Computed values

beta-Co by DFT (PBE) (remark: doubtful) → cell volume per atom 10.3 Å^3/atom; vs lab value: volume 11.17 Å³/atom (diffraction)